Computed values

RbNaSe (space group #63) by HSE06@PBE => calculated band-gap energy 2.02 eV
Ru<sub>2</sub>Ir<sub>5</sub>Co<sub>5</sub> (space group #156), -0.75% biaxial strain in the (0001) plane by PET-OMat-S (machine-learned potential) => cell volume per atom 12.9 Å³ per atom
TiN, +1% biaxial strain in the (110) plane by DFT-PBEsol => density of states within about 0.2 eV of the Fermi energy 0.411 states/eV per atom, Fermi-surface average of v<sub>F</sub> 7.174 10⁵ m/s, E<sub>strained</sub> − E<sub>unstrained</sub> 3.361 meV atom⁻¹, half-trace of the in-plane stress tensor (compression negative) 5.978 GPa
In (space group Im-3m) by DFT-r2SCAN => density of states within about 0.2 eV of the Fermi energy 0.459 states/eV per atom, Fermi-surface average of v<sub>F</sub> 15.46 10⁵ m/s, C<sub>11</sub> 37.71 GPa, C<sub>12</sub> 43.91 GPa, C<sub>44</sub> 6.11 GPa
NaLaTa2O6 (space group P4/mmm), +2% biaxial strain in the (110) plane by DFT-r2SCAN => density of states within about 0.2 eV of the Fermi energy 0.286 states/eV per atom
LaLuO<sub>3</sub> (space group #156), +2.4% biaxial strain in the (0001) plane, other dimensions held by MACE-MPA-0 (machine-learned potential) (remark: without LO-TO splitting) => top zone-centre optical mode 492 1/cm
TaNbO5 (space group Pm) by optB88-vdW => calculated band-gap energy 1.72 eV
CdHgTe2 (space group P3m1), P3m1 order with 25% unlike pairs by PET-MAD-S 1.6 (machine-learned potential) => cell volume per atom 35.4 Å³ per atom
CaMn<sub>2</sub>SbBi (space group #156) by DFT (LDA) => lattice constant a 4.240 angstrom, cell length c 7.514 angstrom, density 6.822 g/cm³, nearest-neighbor distance averaged over all atoms 2.662 angstrom
PbMgSeTe (space group P3m1) by DFT-HSE06 => calculated E<sub>g</sub>^dir 2.000 eV
Li<sub>3</sub>Ga (space group #225) by DFT-PBEsol (remark: doubtful) => cell volume per atom 15.5 Å³ per atom
Sr2HfRuO6 (space group I4/m) by r2SCAN+rVV10 (remark: doubtful: it includes the strain energy of another functional's geometry) => formation energy -2.97 eV per atom
Ge2Mg2SeTe3 (space group P4/mmm) by PET-OMat-S (machine-learned potential) => formation energy -0.50 eV per atom
cubic perovskite CsCaCl<sub>3</sub>, +3% biaxial strain in the (110) plane, other dimensions held by GW (G0W0@PBE) => calculated band-gap energy 7.61 eV
CdAl<sub>2</sub>Se<sub>2</sub>Te<sub>2</sub> (space group #5), +1.5% biaxial strain in the (001) plane by DFT-PBEsol => cell volume per atom 29.1 Å³ per atom
RuSi (space group #194) by PET-OMAD-S (machine-learned potential) => cell volume per atom 13.9 Å³ per atom
ScCoH<sub>2</sub> (space group #47) by DFT-PBEsol => lowest q = 0 optical phonon frequency ν<sub>opt</sub> (minus sign if imaginary) 122.7 1/cm
tetragonal WO<sub>3</sub> (space group #129), -0.75% biaxial strain in the (001) plane by DFT (LDA) (remark: doubtful) => electron effective mass 0.24 m_e; vs lab value: unstrained WO3 (P21/c): electron mass = 0.9 m_e (298 K, approximate value)
Al<sub>3</sub>P<sub>2</sub>As (space group #164), +1% biaxial strain in the (0001) plane by DFT (LDA) => density of states within about 0.2 eV of the Fermi energy 0.328 states/eV per atom
ordered LiAlSi<sub>0.5</sub>Ge<sub>1.5</sub>O<sub>6</sub> (space group #1), +1.6% uniaxial strain along [100], other dimensions held by DFT-PBE (remark: doubtful) => hole effective mass m<sub>h</sub>* harmonically averaged over directions 2.671 m_e
PtPd7Si4 (space group Pmm2) by DFT-PBEsol => density of states within about 0.4 eV of the Fermi energy 0.408 states/eV per atom
Ca<sub>2</sub>Mn<sub>3</sub>O<sub>8</sub> (space group #12) by DFT-r2SCAN => maximum atom-resolved spin moment 2.920 μ_B; vs lab value: ordered moment = 2.5 μB (for Mn, 4 K, neutron powder diffraction)
Mo4STe7 (space group Pm) by rVV10 (remark: doubtful: it includes the strain energy of another functional's geometry) => formation energy -0.21 eV per atom
ScY<sub>2</sub>Al<sub>2</sub>N<sub>5</sub> (space group #160), on the lattice of ScIn2Al2N5 by DFT-PBEsol => calculated band-gap energy 2.21 eV
HgCdSeTe (space group P4/mmm) by DFT-PBEsol => density 8.696 g/cm³, nearest-neighbor distance averaged over all atoms 2.912 angstrom, lattice constant a 4.118 angstrom, cell length c 5.850 angstrom, ⟨d⟩ from the Cd site to its 6 NNs 2.916 angstrom
ordered In<sub>0.5</sub>Al<sub>0.5</sub>P (space group #115) by LDA (VWN) => calculated E<sub>g</sub>^dir 1.364 eV; vs lab value: In0.5Al0.5P (zincblende random alloy, F-43m): smallest direct gap = 2.6 eV (film, low-temperature optical absorption)
ordered AlP<sub>0.5</sub>Sb<sub>0.375</sub>As<sub>0.125</sub> (space group #160), -1.5% biaxial strain in the (0001) plane by DFT-PBEsol => strain perpendicular to the (0001) plane 0.828 %
ordered WS<sub>1.5</sub>Se<sub>0.5</sub> (space group #187) by DFT (LDA) (remark: doubtful: it includes the strain energy of another functional's geometry) => formation energy -0.92 eV per atom
ScZnInO<sub>4</sub> (space group #160) by DFT-PBE => cell volume per atom 13.1 Å³ per atom
BAs (space group #194), -1% biaxial strain in the (0001) plane by r2SCAN+rVV10 => lattice constant a 3.334 angstrom, cell length c 7.508 angstrom, density 3.939 g/cm³, nearest-neighbor distance averaged over all atoms 1.925 angstrom, minimum first-shell coordination distance d<sub>min</sub> of B 1.925 angstrom, distance from B to its farthest first-shell neighbor 1.925 angstrom; vs lab value: unstrained BAs (F-43m): density = 5.22 g/cm³
ordered Sn<sub>0.5</sub>Ge<sub>0.25</sub>Si<sub>0.25</sub> (space group #25), +2% biaxial strain in the (001) plane by GFN1-xTB (tight binding) (remark: without LO-TO splitting) => top zone-centre optical mode 339 1/cm
Ca<sub>2</sub>ZrSnO<sub>6</sub> (space group #123) by DFT-PBEsol => density 4.786 g/cm³, nearest-neighbor distance averaged over all atoms 2.191 angstrom, lattice constant a 5.729 angstrom, cell length c 4.081 angstrom, ⟨d⟩ from the Ca site to its 12 NNs 2.872 angstrom